How well do first-principles methods describe omega-phase Zr?

Debye temperature
- calculated, CHGNet 0.3.0 (machine-learned potential): 147 K
- calculated, PET-MAD-S 1.6 (machine-learned potential): 312.8 K
- calculated, EAM (force field): 242.5 K
- calculated, DFT-LDA: 297.8 K
- calculated, MEAM (force field): 236.6 K
- calculated, DFT (PBEsol): 306 K
- calculated, r2SCAN meta-GGA: 320 K
- calculated, PW91: 306.2 K
- calculated, DFT (PBE): 305.1 K
- calculated, PET-OMat-S (machine-learned potential): 299.4 K
- expt.: 306.1 K (polycrystal, from elastic constants, from ultrasonic speeds at about 7-11 GPa)

Superconducting temperature
- calculated, r2SCAN meta-GGA: 1.9 K
- calculated, r²SCAN, by McMillan's formula: 2.1 K
- calculated, r²SCAN, by Allen and Dynes formula: 2.1 K
- expt.: 0.65 K (ω, magnetic)